Computed values

Calculations on an atomically thin sheet of monoclinic Ge2SnF8 in C2/m, No. 12 (2L) with r2SCAN+rVV10+SOC yield a mean electron mass of 1.00 electron masses. With PET-MAD-S 1.6 (machine-learned potential), we obtain for the neutral point defect V_{As} in a sheet of AsP (P-rich limit, 32-atom supercell) a defect formation energy of 2.68 eV. Calculations on cubic RhPd3 in Pm-3m, No. 221 with r2SCAN+SOC yield a density of states within about 0.4 eV of the Fermi level of 1.583 states/eV per atom. With r2SCAN meta-GGA, we obtain for the (010) surface of RbK4F5 in C2/m (7.6 Å film) a surface energy of 0.44 J/m². Calculations on the neutral point defect H_{i} in orthorhombic SnO2 in Pnma, No. 62 (supercell of 48 atoms) with r2SCAN meta-GGA yield a largest shift of a host atom of 0.187 Å. With DFT (PBEsol), we obtain for the point defect Ge_{Au} in hexagonal NbAu2 in P6/mmm, No. 191 (on 1 of 18 sublattice sites) a density of states within about 0.4 eV of the Fermi level of 0.561 states/eV per atom. With PBEsol+DMFT, we obtain for the point defect Pd_{Cu} in orthorhombic CuSiO3 in Pmma, No. 51 (on 1 of 6 sublattice sites) (remark: not the ground state) a largest lasting moment of a d shell in the paramagnet of 0.863 μB and a largest instantaneous moment of a d shell of 0.939 μB. Calculations on monoclinic Rb2Li4Ac2Bi3Sb in Cm, No. 8 with HSE06 hybrid DFT yield a computed band gap of 1.15 eV. With HSE06 hybrid DFT, we obtain for tetragonal CaTi2Ir2 in I4/mmm, No. 139 (remark: doubtful: it includes the strain energy of another functional's geometry) an energy of formation of -0.79 eV per atom. Calculations on the neutral point defect Ni_{Ru} in tetragonal Ru2Ir9Ni in P4/mmm, No. 123 (vs. pure elements, 48 atoms/cell) with r2SCAN meta-GGA yield a defect formation energy of 0.48 eV. With HSE06 hybrid DFT, we obtain for a neutral Ag-on-Al antisite (site 4 of 4) in AgGa2Al5 in C2/m (32-atom cell, from the pure elements) (remark: doubtful: it includes the strain energy of another functional's geometry) a defect formation energy of -0.06 eV. Calculations on the (100) surface of Cs3VO2S2 in Imm2 (9.8 Å film) with r2SCAN meta-GGA yield an ionization potential of 4.62 eV. With HISS, we obtain for the point defect Zn_{Sn} in cubic Cu5Sn in F-43m, No. 216 (on 1 of 4 sublattice sites) a density of states within about 0.4 eV of the Fermi level of 0.289 states/eV per atom. Calculations on orthorhombic Ag3Sn in Imm2, No. 44 with r2SCAN meta-GGA yield a volume of 19.0 Å³ per atom. In the lab, Ag3Sn (Pmmn) shows a volume of 18.49 Å³/atom (diffraction). With rVV10, we obtain for a neutral V-on-W antisite (site 2 of 2) in W2V2S7Se in P3m1 (36-atom cell, from the pure elements) a defect formation energy of -0.21 eV. Calculations on a (11-20) slab of rhombohedral SrZrPI in R3m, No. 160 (4.0 Å thin film) with rMS-RPBEl yield an ionization potential of 2.42 eV. With DFT (PBEsol), we obtain for monoclinic SrNi11AuB6 in Cm, No. 8 a density of states within about 0.4 eV of the Fermi level of 0.491 states/eV per atom. Calculations on the (110) surface of SrAgBi in F-43m (5.0 Å film) with r2SCAN meta-GGA yield an ionization potential of 3.44 eV. With DFT (PBEsol), we obtain for tetragonal HfZnGa2 in P4/mmm, No. 123 a computed band gap of 0.00 eV. With HSE06 hybrid DFT, we obtain for rhombohedral AgSb3 in R-3m, No. 166 a density of states within about 0.2 eV of the Fermi level of 0.456 states/eV per atom and a mean Fermi velocity of 10.87 10⁵ m/s. Calculations on the (100) surface of TaMo2B2 in P4/mbm (9.1 Å film) with r2SCAN meta-GGA yield a mean distance to the nearest neighbour of 2.139 Å, a distance between the film's outermost nuclei of 7.739 Å and a shortest distance between two atoms of 1.782 Å. Calculations on a (11-20) slab of trigonal ordered Sc0.5In0.5N in P3m1, No. 156 (5.3 Å thin film) with r2SCAN meta-GGA yield a surface energy of 1.65 J/m². Calculations on monoclinic ordered ZrSe1.5Te0.5 in C2/m, No. 12 with rVV10 yield a computed band gap of 0.00 eV. With DFT (PBEsol), we obtain for rhombohedral ordered In0.8Ga0.2As0.2Sb0.8 in R3m, No. 160 a density of states within about 0.2 eV of the Fermi level of 0.047 states/eV per atom, a shear modulus (Hill average) of 22.49 GPa, a Young's modulus (Hill average) of 58.03 GPa, an elastic constant C11 of 79.16 GPa, an elastic constant C12 of 31.19 GPa and an elastic constant C13 of 26.75 GPa. Calculations on a vanadium substitutional on tantalum in trigonal TaReSi in P31m, No. 157 (on 1 of 9 sublattice sites) with TM (remark: doubtful: the cell isn't fully relaxed) yield a density of states within about 0.4 eV of the Fermi level of 0.580 states/eV per atom. With MS-B86bl, we obtain for a film, in (001) orientation, of AgSnMnTe3 (around 9 Å in thickness, indices relative to the ordered structure's axes, outermost Te exchanged for Se) a computed band gap of 0.00 eV. Calculations on a (001) slab of orthorhombic LaPdGe2 in Cmcm, No. 63 (8.8 Å thin film) with r2SCAN+D3(BJ) yield a surface energy of 1.21 J/m². Calculations on orthorhombic CsNaPtAs2 in Cmcm, No. 63 with PET-OMat-S+D3(BJ) (machine-learned potential) (remark: doubtful: it relaxed to a cell whose proportions differ from the given one's by over 8%) yield a shear modulus (Hill average) of 17.09 GPa, a Young's modulus (Hill average) of 42.25 GPa, a Poisson's ratio (Hill average) of 0.236, a longitudinal speed of sound in a polycrystal of 2.764 km/s, a transverse speed of sound in a polycrystal of 1.625 km/s and an elastic Debye temperature of 181.7 K. With DFT-LDA, we obtain for L12 Mn3Ge a density of states within about 0.4 eV of the Fermi level of 1.618 states/eV per atom, a spin polarisation near the Fermi level of 15.08 % and a largest spin moment on one atom of 2.000 μB. Experiment gives it an ordered moment of 0.87 μB (powder, for Mn, saturation magnetisation per Mn). With HSE06 hybrid DFT, we obtain for a (110) slab of tetragonal Mg2NF in I41/amd, No. 141 (8.9 Å thin film) an ionization potential of 4.68 eV. With DFT-LDA, we obtain for the point defect Pd_{Cu} (site 4 of 4) in hexagonal Cu11Al in P-62m, No. 189 (on 1 of 33 sublattice sites) (remark: doubtful) a density of states within about 0.4 eV of the Fermi level of 0.290 states/eV per atom. Calculations on Sn substituting for Nb (site 1 of 3) in Nb6CN5 in P-6m2 (1 in 24) with HSE06 hybrid DFT (remark: doubtful: it includes the strain energy of another functional's geometry) yield a substitution energy of 5.61 eV.